Calculated properties

Y₄PtAl₃ [No. 25]
functional: PET-OMat-S (machine-learned potential)
mean atomic volume: 24.1 Å³ per atom

Ge2Sb4SeTe7 [Pm]
functional: B3LYP
remark: doubtful
calculated energy band gap: 0.82 eV

AgPtAu₆ [No. 139]
functional: DFT (r2SCAN)
crystal density: 17.90 g/cm^3
average nearest-neighbour interatomic distance: 2.859 angstrom
lattice parameter a: 4.169 angstrom
lattice constant c: 15.85 angstrom
⟨d⟩ from the Ag site to its 12 NNs: 2.882 angstrom

In₂S₂Se [No. 166], in the Sb₂S₂Se lattice
functional: HSE06+D3
elastic tensor component C33: 1.94 GPa
elastic tensor component C44: 3.47 GPa
Hill-averaged Poisson ratio: 0.207

CeAuGe [No. 186], (112̄0)-plane biaxial strain: -2.4%
functional: PET-OMat-S (machine-learned potential)
ΔE vs. the undeformed cell: 11.37 meV atom⁻¹
average in-plane stress (tensile positive): -3.437 GPa

Ti6O [P-31m], +2% uniaxial strain along [0001], other dimensions held
functional: PBEsol+DMFT
calculated energy band gap: 0.00 eV

Hf₅Mo₄ [No. 164]
functional: DFT (r2SCAN)
mean atomic volume: 18.8 Å³ per atom

CBr₄ [No. 121]
functional: HSE06+D3
mean atomic volume: 33.5 Å³ per atom
experiment: CBr4 (C2/c): volume 31.88 Å³/atom (diffraction)

BaTeH₆ [No. 5]
functional: PET-MAD-S 1.6 (machine-learned potential)
mean atomic volume: 14.0 Å³ per atom

Ba₂LaRuO₆ [No. 148]
functional: PBE0
maximum atom-resolved spin moment: 1.679 μ_B
experiment: Ba2LaRuO6 (P-1): ordered moment 1.96 μB (powder, for Ru, neutron diffraction)

Mg₂Y₂O₅ [No. 194], in the Mg₂Sc₂O₅ lattice
functional: DFT (r2SCAN)
remark: doubtful
direction-averaged hole mass m_h (harmonic mean): 1.408 m_0

EuMgSb [No. 139]
functional: r²SCAN+SOC
magnetic moment per atom: 2.34 Bohr magnetons per atom

TaMnIrNi [No. 47]
functional: DFT (r2SCAN)
remark: doubtful
softest optical mode frequency at q = 0 (negative if unstable): 136.9 cm-1

Mn₅Ge₂ [No. 15]
functional: DFT (PBEsol)
remark: doubtful
density of states N(E) averaged over approximately E_F ± 0.4 eV: 1.053 states/eV per atom
DOS spin polarization near E_F: -7.84 %
maximum atom-resolved spin moment: 1.815 μ_B
experiment: Mn5Ge2 (κ): ordered moment 2.18 μB (for Mn, first Mn sublattice)

CoAl8 [I4/mmm]
functional: PET-OMat-S (machine-learned potential)
mean atomic volume: 15.2 Å³ per atom

W [No. 227], (001)-plane biaxial strain: +2.25%
functional: vdW-DF3-opt2
calculated energy band gap: 0.00 eV
experiment: unstrained W (phase not stated): band gap 0 eV (a metal, no gap)

BaAg2GeS3Se [P21]
functional: HSE12
calculated energy band gap: 1.91 eV

Mg4ZnHgAs4 [P3m1], -1.5% uniaxial strain along [0001]
functional: DFT (LDA)
mean atomic volume: 19.9 Å³ per atom

Ag₄Pt₃ [No. 44]
functional: GAM
remark: doubtful: it includes the strain energy of another functional's geometry
ΔE_f: 0.10 eV per atom

MnIr₂Al₃ [No. 123], (110)-plane biaxial strain: -1.2%
functional: optB86b-vdW
density of states N(E) averaged over approximately E_F ± 0.2 eV: 0.452 states/eV per atom
DOS spin polarization near E_F: -72.00 %
maximum atom-resolved spin moment: 1.508 μ_B

Pd₃Zn₂In [No. 123], -3.6% uniaxial strain parallel to [100]
functional: r²SCAN-L
density of states N(E) averaged over approximately E_F ± 0.2 eV: 0.303 states/eV per atom

Cd₂SnS₂Te [No. 164]
functional: PET-OMAD-S (machine-learned potential)
softest optical mode frequency at q = 0 (negative if unstable): 44.05 cm-1

Mg₃CdHf₄Au₆ [No. 6]
functional: PET-OMat-S (machine-learned potential)
remark: without LO-TO splitting
top zone-centre optical mode: 282 cm-1

Ag₃InP₂O₈ [No. 12], (001)-plane biaxial strain: -1.5%
functional: DFT (LDA)
direction-averaged hole mass m_h (harmonic mean): 2.754 m_0

Mg₂TeSO₈ [No. 115]
functional: TASK
calculated direct band gap: 5.013 eV

MnCoGe [P63/mmc], -2.25% uniaxial strain along [11-20]
functional: HISS
density of states N(E) averaged over approximately E_F ± 0.2 eV: 0.207 states/eV per atom
DOS spin polarization near E_F: -4.30 %
maximum atom-resolved spin moment: 3.881 μ_B
experiment: MnCoGe (hexagonal Ni2In-type, P63/mmc): ordered moment 2.4 μB (for Mn, NMR)

ScAl₃S₄F₄ [No. 156]
functional: DFT (LDA)
calculated direct band gap: 3.249 eV

Cs₃TaO₄ [No. 44]
functional: DFT (PBEsol)
mean atomic volume: 25.7 Å³ per atom

LuGeTeO6 [P312]
functional: WC
remark: doubtful: it includes the strain energy of another functional's geometry
ΔE_f: -1.93 eV per atom

CdLaAu₂Zn₂ [No. 164]
functional: SevenNet-l3i5 (machine-learned potential)
softest optical mode frequency at q = 0 (negative if unstable): 35.81 cm-1

Co₃Cu [No. 187], (0001)-plane biaxial strain: +1.6%
functional: rSCAN
magnetic moment per atom: 1.32 Bohr magnetons per atom

SrCo4P3 [P4/mmm]
functional: BLYP
density of states N(E) averaged over approximately E_F ± 0.2 eV: 0.555 states/eV per atom